First-principles data

crystal  space group  system  functional  remark  result  measured
Zn3Si  P6_3/mmc, #194  -  PBEsol  -  formation energy 0.21 eV/atom  -
MgCN2  R-3m  +2.25% shear strain between [11-20] and [1-100]  AM05  -  energy relative to the unstrained cell 0.890 meV/atom; shear stress 1.137 GPa  -
Ba2LaNbO6  R-3, #148  -  PBEsol  -  lowest optical phonon at the zone centre (negative if imaginary) 31.19 cm⁻¹; mean electronic relative permittivity 4.939; long-wavelength refractive index (mean over directions) 2.222; birefringence (extraordinary less ordinary index) -0.029  -
GeI2  R-3m, #166  -  HSE06  doubtful: it includes the strain energy of another functional's geometry  formation energy -0.40 eV/atom  GeI2 (P-3m1): formation enthalpy -77.83 kJ/mol (powder, 298 K, solution calorimetry)
TeOF2  Pca2_1, #29  -  r2SCAN+D3(BJ)  without LO-TO splitting  highest zone-center phonon frequency 757 cm-1  -
CrCuTe4  P2/m  -1.5% biaxial strain in the (100) plane  PBEsol  -  net magnetic moment 0.41 μB/atom  -
Hf2ZrS2Se4  C2/m  -3% biaxial strain in the (001) plane, other dimensions held  r2SCAN+D3(BJ)  -  energy relative to the unstrained cell 14.30 meV/atom; mean in-plane stress, positive in tension -3.381 GPa  -
CdSe  R3m  -2% uniaxial strain along [1-100]  HSE06  -  mean transverse strain 0.694 %  -
RbF2  I4/mmm, #139  +1% [100] uniaxial strain  r2SCAN+D4  -  volume 18.5 Å³/atom  -
Rh4CuAl5  P4/mmm  -  PBEsol  -  density of states within about 0.2 eV of the Fermi level 0.240 states/eV per atom; shear modulus (Hill average) 103.1 GPa; Young's modulus (Hill average) 262.5 GPa; elastic constant C11 320.8 GPa; elastic constant C12 127.8 GPa; elastic constant C13 138.6 GPa  -
Nb2CoAl8  P4/mmm, #123  -  r²SCAN  -  density 4.525 g/cm³; mean distance to the nearest neighbour 2.616 Å; lattice constant a 4.019 Å; lattice constant c 10.47 Å; mean distance from the Nb site to its 12 nearest neighbours 2.823 Å  -
Ag2ThBr6  P-31m, #162  -  r2SCAN+D3(BJ)  -  density 5.590 g/cm³; mean distance to the nearest neighbour 2.861 Å; lattice constant a 6.991 Å; lattice constant c 6.507 Å; mean distance from the Ag site to its 6 nearest neighbours 2.878 Å  -
Ca4SSe3  P4/mmm  -  PBEsol  -  formation energy -2.08 eV/atom  -
CaLaSi2  Amm2, #38  -  PBEsol  without LO-TO splitting  highest zone-center phonon frequency 349 cm-1  -
V2CSi  Pmn2_1, #31  -  HSE06  -  density of states within about 0.2 eV of the Fermi level 0.276 states/eV per atom  -
VCu2  Cmcm  -  PBEsol  -  lattice constant a 7.573 Å; lattice constant b 4.522 Å; lattice constant c 4.177 Å; density 8.267 g/cm³; mean distance to the nearest neighbour 2.499 Å  -
Ba2Rh  P6_3mc, #186  -  r2SCAN+SOC  -  density of states within about 0.2 eV of the Fermi level 0.668 states/eV per atom  -
SrY3Zn2  P4/mmm, #123  -  r²SCAN  -  resistivity from phonons at 300 K (in the basal plane) 76.19 μΩ cm; resistivity from phonons at 300 K (along c) 183.8 μΩ cm; electron-phonon coupling constant λ 0.778; electrons' mean free path at 300 K 1.835 nm  -
InAl3PAs3  Pmm2, #25  -3% [010] uniaxial strain, lateral dimensions fixed  r2SCAN+D3(BJ)-ATM  -  static dielectric constant 10.7  -
Ag2Ni3Sn2  R-3m, #166  -  MACE-MPA-0 (machine-learned potential)  -  volume 16.3 Å³/atom  -
NbTaW2Si2  Fmm2, #42  using the HfTaW2Si2 cell parameters  PBEsol  -  lowest optical phonon at the zone centre (negative if imaginary) 97.21 cm⁻¹  -
Al4GeSb2Te  I-42m, #121  -  WC  doubtful: it includes the strain energy of another functional's geometry  formation energy -0.15 eV/atom  -
InAl2P2Sb  I-4m2  -  BEEF-vdW  -  hole mass (harmonic mean over directions) 0.210 m_e; shear modulus (Hill average) 35.16 GPa; Young's modulus (Hill average) 88.53 GPa; elastic constant C11 115.6 GPa; elastic constant C12 23.13 GPa  -
Hf3TaN4  P4/mmm, #123  -  SCAN  -  volume 11.1 Å³/atom  -